First-principles data

Tb$_{2}$CuGe$_{4}$O$_{12}$ (P$\bar{1}$, triclinic)
functional: DFT (PBE)
remark: 4f levels left out
calculated band gap: 1.1 eV

Ba$_{2}$MnTcO$_{6}$ (P$\bar{3}$m1, trigonal)
functional: r²SCAN+U
calculated band gap: 0.9 eV

TmPdGe (Imm2)
functional: DFT (PBE)
remark: 4f levels left out
calculated band gap: 0.0 eV

Sr$_{3}$Ge$_{2}$O$_{4}$Te$_{3}$ (R3m, rhombohedral)
functional: DD-r²SCANH with spin-orbit coupling
calculated band gap: 2.8 eV

rock-salt SrSe (Fm$\bar{3}$m, cubic)
functional: DFT (PBE)
calculated band gap: 2.2 eV
measured: band gap 3.81 eV (NaCl type, single crystal, 2 K, indirect, X conduction band to Gamma valence band)

Na$_{2}$RuOsO$_{6}$ (R$\bar{3}$, rhombohedral)
functional: r2SCAN meta-GGA
calculated band gap: 0.1 eV

BaPt3Zn5 (Cmcm)
functional: r²SCAN+rVV10
calculated band gap: 0.0 eV

K4HgP2 (R-3m)
functional: HSE06 hybrid DFT
calculated band gap: 1.6 eV

BaSb (P$\bar{6}$2m, hexagonal)
functional: HSE06 hybrid DFT
calculated band gap: 0.7 eV

rock-salt SrTe
functional: DD-r²SCANH with spin-orbit coupling
calculated band gap: 2.7 eV
measured: smallest direct gap 3.6 eV (optical spectroscopy)

Cs$_{6}$Te$_{2}$S (P$\bar{3}$m1, trigonal)
functional: DFT (PBE)
calculated band gap: 1.8 eV

LiNdTeS (R$\bar{3}$m, rhombohedral)
functional: HSE06 hybrid DFT
remark: 4f levels left out
calculated band gap: 1.6 eV